crystal  symmetry  system  experiment  method  remark  calculated direct band gap [eV]
titanium trisulphide (TiS$_3$)  P2$_1$/m, monoclinic  -0.75% biaxial strain in the (001) plane  unstrained TiS3 (P21/m): band gap = 1.3 eV  PBE+D3(BJ)  doubtful: the gap is so narrow that the bands may be crossed or inverted  0.231
elemental sulfur (S)  P3$_2$21, trigonal  -  -  PBE0  -  4.133
InGaS2  P-6m2  +3% uniaxial strain along [0001]  -  HSE06@PBE  -  2.020
SiWO5  I4mm  -  -  PBE  -  1.745
ordered In$_{0.375}$Ga$_{0.625}$Se$_{0.75}$S$_{0.25}$  P3m1, trigonal  +2% biaxial strain in the (0001) plane  -  rev-vdW-DF2  -  0.213
TiSiO4  Cmmm  -  -  PBEsol  -  1.046
SnPbNF  -  freestanding sheet, +2.4% biaxial strain in its plane  -  PBEsol  doubtful: the gap is so narrow that the bands may be crossed or inverted  0.906
lead(II) titanate (PbTiO$_3$)  Amm2, orthorhombic  on the lattice of PbZrO3  -  LDA  -  2.743
yttrium orthoniobate (YNbO$_4$)  P2$_1$, monoclinic  -3% biaxial strain in the (001) plane, other dimensions held  unstrained YNbO4 (C2/c): optical gap = 4.1 eV (absorbance spectrum)  GW (G₀W₀@PBE)  -  4.082
rock salt caesium chloride  Fm$\bar{3}$m, cubic  -  CsCl (Pm-3m): band gap = 8.3 eV  GW (G₀W₀@PBE)  -  7.729
ZrAl$_2$SrO$_6$  Imm2, orthorhombic  at 6 GPa  -  PBE0@PBE  -  6.184
ordered HgS$_{0.5}$Se$_{0.5}$  P3m1, trigonal  -  -  PBE0  -  0.516
Ga$_4$Hg$_{11}$P$_4$Cl$_{16}$  C2/m, monoclinic  +2% uniaxial strain along [001]  -  HSE06@PBE  -  3.095
Zn$_2$MgO$_3$  Cm, monoclinic  -  Zn2MgO3 (alloy, P63mc): band gap = 3.99 eV (film, optical transmission)  SCAN  -  1.808
ordered PbZr$_{0.5}$Ti$_{0.5}$O$_3$  P4/mmm, tetragonal  on the lattice of Ba2ZrTiO6  -  PBEsol  -  2.191
BaHI  P4/nmm  +2.25% shear strain between [100] and [001]  -  HSE06  -  3.818
SnSi5C6  P3m1  +2.4% uniaxial strain along [0001]  -  LDA  -  2.107
SnSi$_6$Ge$_7$  C2, monoclinic  +1% biaxial strain in the (100) plane  -  HSE06@PBE  -  1.281
ordered W$_{0.75}$Mo$_{0.25}$S$_{1.5}$Se$_{0.5}$  Imm2, orthorhombic  -  -  B3LYP  -  2.114
GeZrTi$_2$O$_8$  Cmm2, orthorhombic  on the lattice of HfZrTi2O8  -  PBEsol  -  1.435
rhombohedral barium metatitanate  -  -  BaTiO3 (tetragonal, P4mm): smallest direct gap = 3.05 eV (single crystal, 298 K, from k^2 extrapolation, optical absorption edge)  HSEsol  -  3.909
orthorhombic SiS2  Ibam  -  -  LDA  -  2.801
wurtzite CdSe  P63mc  -  band gap = 1.74 eV (300 K)  GW (G₀W₀@PBE)  -  1.336
4H-zinc monosulfide  P6$_3$mc, hexagonal  -  band gap = 3.85 eV (4H)  HSE06@PBE  -  3.353
ordered Mg$_{0.2}$Zn$_{0.8}$O  I$\bar{4}$m2, tetragonal  -3% biaxial strain in the (100) plane  Mg0.2Zn0.8O (alloy, Fm-3m): smallest direct gap = 4.73 eV (film, abstract says band gap)  LDA  -  0.886
Be$_2$RbBO$_3$F$_2$  R32, rhombohedral  -  optical gap = 8.18 eV (UV absorption edge)  revPBE+D3(BJ)  -  6.296
ordered Zr$_{0.5}$Ti$_{0.5}$O$_2$  F$\bar{4}$3m, cubic  on the lattice of GeTiO4  unstrained Zr0.5Ti0.5O2 (alloy, Pbcn): band gap = 3.65 eV (diffuse reflectance at room temperature)  GW (G₀W₀@PBE)  -  6.484
ordered Sn$_{0.25}$Ge$_{0.25}$Si$_{0.5}$O$_2$  Immm, orthorhombic  at 6 GPa  -  mBJ  -  4.455
ordered Cd$_{0.5}$Zn$_{0.5}$Ga$_2$O$_4$  F$\bar{4}$3m, cubic  +2% uniaxial strain along [001]  -  revPBE+D3(BJ)  -  2.146
ordered Si$_{0.5}$Ge$_{0.5}$  R$\bar{3}$m, rhombohedral  -  -  GLLB-SC  -  1.441
Zn4SeTe3  R3m  -  -  PBEsol+D3  -  0.711
tetrachlorostannane (SnCl$_4$)  P2/c, monoclinic  +2.4% biaxial strain in the (001) plane  -  HSE06@PBE  -  3.786